Na6Mo10O33 (P-1): calculated and measured properties

Volume. Calculations give 13.78 Å³/atom with r²SCAN and 13.55 Å³/atom with r²SCAN0. Measurements give 13.54 Å³/atom (diffraction).